Computed values

r2SCAN meta-GGA gives GaAlBP3 (Imm2) a volume per atom of 17.3 Å3/atom.
r2SCAN meta-GGA predicts that Ru2PtNi (Pmm2) has an enthalpy of formation of 0.02 eV per atom.
PET-MAD-S 1.6 (machine-learned potential) gives SnPb3Ge4 (P3m1) an enthalpy of formation of 0.20 eV per atom.
HSE06 hybrid DFT predicts that GaAlB2N4 (R3m) has a calculated band gap of 4.01 eV.
GFN1-xTB (tight binding) predicts that hexagonal-diamond Ge (P63/mmc) (-2% uniaxial strain along [1-100]) has a lowest q = 0 optical phonon frequency ν_opt (minus sign if imaginary) of 47.98 cm^-1.
r2SCAN meta-GGA gives ordered Sn0.75Ge0.25O2 (P-4m2) a lowest q = 0 optical phonon frequency ν_opt (minus sign if imaginary) of 53.90 cm^-1, an average lattice thermal conductivity at 300 K of 7.672 W m-1 K-1, a lattice thermal conductivity κ⊥ (normal to c) at 300 K of 8.887 W m-1 K-1, a lattice thermal conductivity parallel to c (300 K) of 5.241 W m-1 K-1 and an average lattice thermal conductivity of the isotopically pure crystal at 300 K of 7.743 W m-1 K-1.
r2SCAN meta-GGA predicts that TiTa2Nb3N6 (P3m1) has a basal-plane ρe-ph at 300 K of 38.67 μΩ-cm, a ρph(300 K) along c of 202.0 μΩ-cm, an electron-phonon interaction constant lambda of 0.397 and an electron mean free path (EMFP) at 300 K of 11.48 nm.
DFT (PBEsol) gives VRh (Cmmm) (+0.8% uniaxial strain along [001]) a volume per atom of 13.2 Å3/atom. As measured, unstrained VRh (P4/mmm) has a volume of 13.58 Å³/atom (diffraction).